Simulation summary

[DFT-PBE] Ni5CuSi2 (P4/mmm): volume per atom = 10.9 A^3/atom
[DFT-HSE06] PbSn(BO3)2 (R-3): calculated smallest direct band-gap energy Eg,dir = 5.52 eV
[HSE (33% exact exchange) defect energies in mass action] Na-doped SnSe (10^18.93 cm⁻³) grown at 345 °C with an anion share of 1: log10 hole carrier concentration (cm-3) = 18.94, decimal logarithm of the compensation charge density in cm⁻³ = 13.7, dopant supersaturation = -0.0172 eV
[DFT-PBE] rock-salt TiC (Fm-3m): ρ = 4.89 g cm⁻³, ΔE vs. competing phases = -32 meV atom⁻¹, cohesive energy (E_coh) = 7.40 eV/atom, Fermi-level density of states = 0.14 per eV per atom; vs lab value: density 4.9 g/cm³ (fibre), cohesive energy 1370 kJ/mol (B1)
[HSE06+D3] TaSBr (P3̄m1): calculated smallest direct band-gap energy Eg,dir = 1.22 eV, ρ = 8.32 g cm⁻³, ΔE vs. competing phases = 104 meV atom⁻¹
[VASP (PBEsol)] AlSb with 4% GaSb, doped with 10^18.5 cm⁻³ Zn, grown at 450 °C with anion share 0.5 and 10^−3 bar of hydrogen, annealed at 350 °C (remark: an upper limit): decimal logarithm of the compensation charge density in cm⁻³ = 12
[r²SCAN+rVV10] Th₂Ir (P6/mmm): ρ = 12.26 g cm⁻³, ΔE vs. competing phases = 261 meV atom⁻¹, cohesive energy (E_coh) = 7.30 eV/atom, Fermi-level density of states = 1.20 per eV per atom
[DFT-r2SCAN] Nd2MgTiO6 (P21/m) (remark: 4f moments left out): total magnetic moment per atom = 0.00 μB per atom
[r²SCAN+rVV10] NbOBrF2 (P21): volume per atom = 22.4 A^3/atom
[DFT-r2SCAN] ScNi (Pm3̄m): total magnetic moment per atom = 0.00 μB per atom
[DFT-HSE06] rock-salt barium selenide (Fm3̄m): calculated energy band gap = 2.81 eV; vs lab value: band gap 3.58 eV
[DFT-r2SCAN] Si: the Si(001) surface with 1 Cl, 3 Ge and 2 Si added, structure 83a1b3: energy difference ΔE with respect to the starting configuration = -0.42 eV
[PET-MAD] Mn3InC (Pm-3m), (100) surface: adsorption energy of intact H₂ from a machine-learned potential, with geometries optimized by the same potential = -0.61 eV
[DFT-r2SCAN] NaB₂AsO₆ (Fdd2): ΔEf = -2.01 eV/atom
[DFT-r2SCAN] Li₂CaCu₃ (P6/mmm): total magnetic moment per atom = 0.00 μB per atom
[r²SCAN+rVV10] BaGa₂SiTe₆ (I222): volume per atom = 35.1 A^3/atom
[r²SCAN+rVV10] Na3Pd8Pb5 (Pm-3m), (111) surface: surface energy γ = 0.83 J/m2
[r²SCAN+rVV10] thallium nitrite (TlNO₂) (Amm2): volume per atom = 16.1 A^3/atom
[DFT-r2SCAN] ThCoGe3 (I4mm): calculated energy band gap = 0.00 eV
[PBE0] LiBiZrF₈ (I4̄): total magnetic moment per atom = 0.00 μB per atom
[DFT-r2SCAN] GdRuC (P6̄m2): total magnetic moment per atom = 2.50 μB per atom
[DFT-r2SCAN] TiPt₃ (P6₃/mmc): total magnetic moment per atom = 0.00 μB per atom
[VASP (PBEsol with hybrid band edges)] Li-doped SnO (10^17.5 cm⁻³) grown at 400 °C with an anion share of 1: log10 hole carrier concentration (cm-3) = 17.48, acceptor level EA = 0.0606 eV, dopant supersaturation = -0.159 eV
[DFT-HSE06] TlAsS₃ (Immm): calculated smallest direct band-gap energy Eg,dir = 2.01 eV